At the GGA-PBEsol level, K1 La1 Mn2 O6 (space group P4/mmm) (no spin) shows a density of states within about 0.2 eV of the Fermi level of 0.759 states/eV per atom and an energy relative to the ferromagnetic start of 568.2 meV per Mn atom.

At the GGA-PBEsol level, Ag2Cu3Se4 (space group P-43m) (-0.8% biaxial strain in the (001) plane) (remark: doubtful) shows a density of states within about 0.2 eV of the Fermi level of 0.725 states/eV per atom.

According to r²SCAN, Cu1 Hg2 Zr1 (space group F-43m) (+3% biaxial strain in the (001) plane) has a density of states within about 0.2 eV of the Fermi level of 0.400 states/eV per atom, a mean Fermi velocity of 5.670 10⁵ m/s, an energy relative to the unstrained cell of 5.326 meV/atom and a mean in-plane stress, positive in tension of 1.982 GPa.

At the GGA-PBE level, Ni3 Pd2 Pt1 Si3 (space group Amm2) (+1.12% shear strain between [010] and [001]) shows a density of states within about 0.2 eV of the Fermi level of 0.253 states/eV per atom, an energy relative to the unstrained cell of 0.298 meV/atom and a shear stress of 0.675 GPa.

According to r²SCAN, Mo2 Ta1 Ti1 (space group P4/mmm) has a density of states within about 0.2 eV of the Fermi level of 1.249 states/eV per atom and a mean Fermi velocity of 4.487 10⁵ m/s.

According to r²SCAN, ordered Sn0.5Ge0.5 (space group I-4m2) (+1.6% biaxial strain in the (001) plane) has a density of states within about 0.2 eV of the Fermi level of 0.085 states/eV per atom, an energy relative to the unstrained cell of 3.650 meV/atom and a mean in-plane stress, positive in tension of 1.332 GPa.

According to PBEsol+SOC, Be3 La2 Sb4 (space group P-6m2) has a density of states within about 0.2 eV of the Fermi level of 0.297 states/eV per atom.

At the r²SCAN level, Al (space group Fm-3m) shows a density of states within about 0.2 eV of the Fermi level of 0.361 states/eV per atom.

According to rev-vdW-DF2, ordered Ta0.75Nb0.25C (space group Cmmm) (-2% uniaxial strain along [010]) has a density of states within about 0.2 eV of the Fermi level of 0.320 states/eV per atom, an energy relative to the unstrained cell of 10.74 meV/atom and a uniaxial stress, positive in tension of -16.38 GPa.

According to WC, Al2 Ir1 Pt1 (space group P4/mmm) (+3% biaxial strain in the (001) plane, other dimensions held) has a density of states within about 0.2 eV of the Fermi level of 0.279 states/eV per atom and a mean Fermi velocity of 7.524 10⁵ m/s.

According to optB88-vdW, Ga1 Sb1 Se3 (space group R3m) (at 8 GPa) has a density of states within about 0.2 eV of the Fermi level of 0.506 states/eV per atom.

At the DFT-LDA level, half-Heusler LuPtBi (space group F-43m) shows a density of states within about 0.2 eV of the Fermi level of 0.074 states/eV per atom.

According to DFT-LDA, Au1 Nb3 (space group Pm-3n) has a density of states within about 0.2 eV of the Fermi level of 1.438 states/eV per atom.

According to GGA-PBE, Nb1 O6 Sr2 Ti1 (space group P4/mmm) (+0.8% uniaxial strain along [100]) has a density of states within about 0.2 eV of the Fermi level of 0.206 states/eV per atom, an energy relative to the unstrained cell of 0.646 meV/atom and a uniaxial stress, positive in tension of 2.245 GPa.

At the RPBE+SOC level, Ru3 Si1 (space group Fm-3m) shows a density of states within about 0.2 eV of the Fermi level of 1.308 states/eV per atom, a mean Fermi velocity of 2.029 10⁵ m/s and a largest spin moment on one atom of 1.006 μB.

At the PBE+D4 level, Ga (space group I-43d) shows a density of states within about 0.2 eV of the Fermi level of 0.396 states/eV per atom.

At the PW91 level, Ru2Rh (space group C2/c) (-1.2% uniaxial strain along [001]) shows a density of states within about 0.2 eV of the Fermi level of 0.889 states/eV per atom.

At the GGA-PBE level, Bi1 Co1 Te1 (space group P2/m) (+1.2% uniaxial strain along [100]) shows a density of states within about 0.2 eV of the Fermi level of 0.566 states/eV per atom, an energy relative to the unstrained cell of 0.884 meV/atom and a uniaxial stress, positive in tension of 0.987 GPa.

At the PBE+D3(BJ) level, AgBiSe2 (space group P3m1) (on the lattice of AuBiSe2) shows a density of states within about 0.2 eV of the Fermi level of 0.144 states/eV per atom.

At the GGA-PBE level, C4 Si3 Ti1 (space group Pm) (at 3 GPa) shows a density of states within about 0.2 eV of the Fermi level of 0.289 states/eV per atom.

At the DFT-LDA level, L12 Pt3Fe (space group Pm-3m) (remark: not the ground state) shows a density of states within about 0.2 eV of the Fermi level of 1.257 states/eV per atom, a mean Fermi velocity of 3.063 10⁵ m/s, a spin polarisation near the Fermi level of -39.00 % and a largest spin moment on one atom of 2.983 μB. As measured, it has an ordered moment of 3.3 μB (for Fe, in the phase with alternating ferromagnetic (110) sheets, on a bulk sample).

At the GGA-PBE level, P1 W1 (space group F-43m) (at 10 GPa) shows a density of states within about 0.2 eV of the Fermi level of 1.339 states/eV per atom and an enthalpy relative to the WC type structure of 1296 meV/atom.

According to DFT-LDA, LuAg2 (space group I4/mmm) has a density of states within about 0.2 eV of the Fermi level of 0.361 states/eV per atom and a mean Fermi velocity of 6.589 10⁵ m/s.

At the GGA-PBE level, PdIn (space group P-6m2) shows a density of states within about 0.2 eV of the Fermi level of 0.467 states/eV per atom and a mean Fermi velocity of 7.312 10⁵ m/s.